NaCaBi (P63/mmc), temperature: 300, doping: 20 by a relaxation time of 10 fs in r²SCAN with spin-orbit coupling -> peak power factor with electrons at 300 K for 10 fs 2.5 μW/(cm K²), peak power factor with holes at 300 K for 10 fs 4.6 μW/(cm K²)
HfTiO4 (Pnc2) by r2SCAN -> formation energy -3.54 eV/atom [measured: HfTiO4 (orthorhombic alpha-PbO2 type, disordered, Pbcn): formation enthalpy -2034 kJ/mol (powder, 298 K, oxide-melt solution calorimetry with tabulated oxide enthalpies)]